Simulation summary

Within SCAN, γ-CuTi-type TiAg (uniaxial strain ε = +2.4% along [110]) is found to have a cell volume per atom of 17.0 Å^3/atom. Measurements on unstrained TiAg (P4/mmm) find a volume of 17.17 Å³/atom (diffraction).
KLiO (space group Cmce) (sheared by +1.5% between the [100] and [010] axes) was studied in r²SCAN, where its static εr equals 9.3.
Within PBEsol, magnesium gallium selenide (space group I-4) is found to have a conduction-band effective mass of 0.17 m0.
PrAgGa2Al (space group I-4m2) was studied in PBEsol, where its formation energy from the elements equals -0.47 eV atom⁻¹.